DFT results

## As3 Be2 P1 Pb1 Sn1 in No. 1
r2SCAN meta-GGA results
atomic volume: 22.2 Å3/atom

## Al1 In1 O6 Sn1 Sr1 in No. 146
HSE06+BSE results
binding energy of the lowest zero-momentum exciton: 0.623 eV
RI at 589 nm (incl. excitons): 1.877

## Ca2AuO2Br in R-3m
HSEsol results
calculated min. direct gap: 4.039 eV

## Ca4 Pd1 Zn1 in No. 123
SG4 results
density of states within about 0.2 eV of the Fermi energy: 0.716 states/eV per atom

## Bi1 Ir1 Se1 in No. 198
HSE06 hybrid DFT results
calculated min. direct gap: 1.619 eV

## monoclinic SrC$_{2}$
PET-OMat-S (machine-learned potential) results
atomic volume: 19.5 Å3/atom
measured: volume 19.25 Å³/atom (diffraction)

## Cd3 Ga1 In2 P3 Se3 in No. 8, +1.6% biaxial strain in (010), no Poisson relaxation
PET-OMat-S (machine-learned potential) results
remark: without LO-TO splitting
ω$_{max}$(Γ): 310 cm-1

## Ge1 O2 Sn1 Sr6 in No. 225
GGA-PBEsol results
remark: doubtful: the cell and its end members may not have kept one structure
mixing energy relative to Sr$_{3}$SnO and Sr$_{3}$GeO in the Pm-3m structure: 3.108 meV atom⁻¹

## V3GeS8 in Immm
r2SCAN+SOC results
density of states within about 0.4 eV of the Fermi energy: 0.393 states/eV per atom
max. atomic spin moment m$_{s}$: 1.536 Bohr magnetons
maximum absolute site-resolved orbital moment m$_{orb}$: 0.023 Bohr magnetons

## Bi2STeCl2 in P3m1, +2% uniaxial strain along [0001]
r2SCAN+D3(BJ) results
remark: without LO-TO splitting
ω$_{max}$(Γ): 250 cm-1

## Ca2SnTe3 in Immm
r2SCAN meta-GGA results
enthalpy of formation: -1.35 eV per atom

## Pb1 S4 Sn2 Zn1 in No. 8, (100) biaxial strain, ε = -1.5%
GGA-PBEsol results
remark: doubtful
one-third of the trace of the high-frequency dielectric tensor: 13.02
zero-frequency electronic refractive index (directional average): 3.609

## Ba2 La2 O5 in No. 12
GGA-PBEsol results
softest optical mode frequency at q = 0 (negative if unstable): 69.05 cm-1

## Au2 Hg2 Mg1 Y1 in No. 164
r2SCAN meta-GGA results
remark: without LO-TO splitting
ω$_{max}$(Γ): 223 cm-1

## S2 Te1 Zn3 in No. 160
r2SCAN meta-GGA results
enthalpy of formation: -0.78 eV per atom

## F8 Si1 Sr2 in No. 12, uniaxial [001] strain of +1%
r2SCAN meta-GGA results
calculated E$_{gap}$: 7.57 eV

## O4 P1 Sb1 in No. 63
HSE06 hybrid DFT results
calculated E$_{gap}$: 4.97 eV

## SrCd2Bi2 in P-3m1
DFT-LDA results
softest optical mode frequency at q = 0 (negative if unstable): 36.75 cm-1

## Pt2Te2ClF3 in P1
rVV10 results
mean F NN distance: 2.135 Å

## Sr2CaAl in P4mm
HISS results
remark: doubtful
Fermi velocity averaged over the Fermi surface: 3.873 10⁵ m/s

## As2 B5 N3 in No. 38
BEEF-vdW results
calculated E$_{gap}$: 0.00 eV

## B1 Ga1 Ti1 in No. 187, (0001) biaxial strain, ε = +1%
DFT-LDA results
softest optical mode frequency at q = 0 (negative if unstable): 134.7 cm-1

## Ir1 Nd1 Si3 in No. 107
SevenNet-0 (machine-learned potential) results
atomic volume: 18.0 Å3/atom

## Ca1 H6 Ir1 Li1 in No. 216
GGA-PBEsol results
static dielectric constant κ: 11.3